First-principles data

compound; symmetry; case; functional; atomic volume [Å³ per atom]; expt.
HfO5W; C2; (100) in-plane biaxial strain of +1.2%; r2SCAN; 12.4; -
Sb; Im-3m; -; PBEsol; 25.7; Sb (R-3m): volume 30.21 Å³/atom (299 K, diffraction)
NbO6Sr2Ti; P4/mmm; (100) in-plane biaxial strain of +1.5%; PET-OMAD-S (machine-learned potential); 12.7; -
Na3As-type Na3P; -; -; r2SCAN+rVV10; 22.6; volume 23.32 Å³/atom (165 K, diffraction)
vacancy-ordered double perovskite Cs2SnBr6; Fm-3m; -; r2SCAN+SOC; 36.8; -
SnSi4C5; Imm2; -; PET-OMAD-S (machine-learned potential); 11.3; -
MoSSe; P-3m1; ε_[11-20] = -1%, uniaxial; r2SCAN+D3(BJ); 19.0; -
SnSiGe2; R-3m; +1.5% biaxial strain in the (0001) plane; PBE; 26.4; -
CuO; P42/mmc; -; PBE+U; 11.0; CuO (C2/c): volume 10.11 Å³/atom (diffraction)
alpha-Al2S3; P61; (0001) in-plane biaxial strain of +1%; PET-MAD-S 1.6 (machine-learned potential); 21.6; -
rock-salt LaTe; -; -; SevenNet-l3i5 (machine-learned potential); 34.2; volume 33.11 Å³/atom (diffraction)
CoFe; R-3m; -; EAM (force field); 11.3; CoFe (Pm-3m): volume 11.66 Å³/atom (diffraction)
HfO6Sn3; P4/mmm; -; PBEsol; 13.6; -
GeO8Sn3; P3m1; -; PBE; 27.3; -
BiF12Li2Sb; P-1; -; PET-MAD-S 1.6 (machine-learned potential); 12.9; -
Cu2ErY; Fm-3m; -; r2SCAN; 20.3; -